Calculated properties

At the r²SCAN level, the indium aluminum selenide InAlSe2 (space group C2/c) shows a G of 7 GPa and a Young's modulus of 18 GPa. At the r²SCAN level, CsB4O6 (space group R-3) shows a G of 26 GPa and a Young's modulus of 66 GPa. At the r2SCAN+U level, the strontium calcium vanadium oxide Sr2Ca3V3O13 (space group P21/m) shows a largest site-resolved magnetic moment of 0.87 Bohr magnetons, a volume magnetization μ0M of 0.00 T and an energy change from FM to the most stable non-FM ordering of -8 meV per magnetic atom. According to r2SCAN+rVV10, a neutral tellurium vacancy (VTe) in Ba6Ca2As2Te5 (space group R-3m) (Te-rich limit) has a defect formation enthalpy ΔHf of 4.44 eV. According to r²SCAN, BiPdTe (space group P213) has a G of 30 GPa and a Young's modulus of 81 GPa. According to r²SCAN, the nickel aluminum silicide Ni5Al3Si5 (space group R3m) has a magnetization M of 0.00 μB per atom. At the HSE06 level, Ag2CdSiTeS3 (space group Cm) shows a calculated direct band gap of 1.72 eV and a bandgap calculated with spin–orbit coupling (SOC) of 1.50 eV. At the HSE06 level, the zinc manganese fluoride ZnMnF6 (space group R-3) shows a calculated direct band gap of 4.90 eV. At the r²SCAN level, MgTiGe3O9 (space group P-1) shows a G of 112 GPa and a Young's modulus of 284 GPa. According to r²SCAN, AcTaO4 (space group Cmc21) has a low-frequency dielectric constant of 67.4. According to r²SCAN, AgNbO3 (space group R-3) has a G of 19 GPa and a Young's modulus of 54 GPa. According to HSE06, NiCoCrNbO6 (space group R-3) has a calculated electronic band gap of 3.51 eV. At the r²SCAN level, the (131) face of molybdenum nickel boride Mo3NiB3 (space group Cmcm) (NM calculation) shows a γ_surf of 3.24 J/m². At the r²SCAN level, the (001) face of intermetallic TiPt5Al (space group P4/mmm) shows a work function Φ of 4.55 eV. According to r²SCAN, Ba4Sb2O9 (space group P63/m) has a density ρ of 5.85 g/cm³ and a cohesion energy of 5.05 eV/atom. According to r2SCAN+rVV10, WO(P2O7) (space group C2/m) has a density ρ of 4.65 g/cm³, an energy above the lowest-energy combination of other phases of -13 meV per atom and a cohesion energy of 5.77 eV/atom. At the HSE06 level, Li4Zn2InSbS8 (space group P222) shows a calculated electronic band gap of 2.71 eV. According to DD-RSH-CAM with spin-orbit coupling, HfGeSe3 (space group R-3) has a calculated excess of the smallest direct bandgap over the fundamental bandgap at the DD-RSH-CAM level of 0.48 eV. According to r²SCAN, the (1-10) face of K3Na3LiAl3Ge2O12 (space group P1) (remark: perhaps lowered by a distortion) has a γ_surf of 0.94 J/m². According to GGA-PBEsol, the lithium lanthanum palladium boride LiLaPd6B (space group F-43m) has a G of 50 GPa and a Young's modulus of 134 GPa. At the r2SCAN+rVV10 level, the strontium magnesium arsenide SrMg2As2 (space group P-3m1) shows a density ρ of 3.83 g/cm³, an energy above the lowest-energy combination of other phases of -130 meV per atom and a cohesion energy of 3.50 eV/atom. At the r²SCAN level, the (110) face of yttrium gallium oxide Y12Ga3O5 (space group Ia-3d) shows an adsorption energy of the undissociated H2 molecule with the r²SCAN meta-GGA of -0.16 eV. At the r²SCAN level, KB3CN2 (space group Amm2) shows a magnetization M of 0.00 μB per atom. According to r²SCAN, intermetallic Li4BaZn (space group Pmma) (NM calculation) has a density ρ of 2.47 g/cm³, a cohesion energy of 1.67 eV/atom and a Fermi-level density of states of 0.681 per eV per atom. At the r2SCAN+rVV10 level, Ir2Sb2TeS (space group P21) shows a density ρ of 10.67 g/cm³, an energy above the lowest-energy combination of other phases of 249 meV per atom, a cohesion energy of 4.69 eV/atom and a Fermi-level density of states of 0.18 per eV per atom. At the HSE06 level, Na4Al3Ge3O12(NO2) (space group P-4) shows a calculated electronic band gap of 4.96 eV. According to GGA-PBEsol, the (0001) surface of Zr3As2N2 (space group P-3m1) has a work function Φ of 5.43 eV. At the r²SCAN level, the calcium manganese vanadium oxide Ca2MnVO6 (space group P21/c) shows a density ρ of 4.50 g/cm³, an energy above the lowest-energy combination of other phases of 48 meV per atom and a cohesion energy of 5.74 eV/atom. According to r2SCAN+rVV10, Mg2Cd3SiO4(PO4)2 (space group I41/acd) has a density ρ of 5.20 g/cm³, an energy above the lowest-energy combination of other phases of -14 meV per atom and a cohesion energy of 5.15 eV/atom. According to r²SCAN, Mg24Zn7GeO32 (space group Pm-3m) has a volume of 9.6 Å3/atom. At the HSE06 level, NiSn(BO3)2 (space group R-3) shows a calculated direct band gap of 5.48 eV and a bandgap calculated with spin–orbit coupling (SOC) of 5.18 eV. According to r²SCAN, beryllium orthosilicate (space group I-42d) has a volume of 8.1 Å3/atom. In experiments on Be2SiO4 (R-3), the volume is 8.82 Å³/atom (diffraction).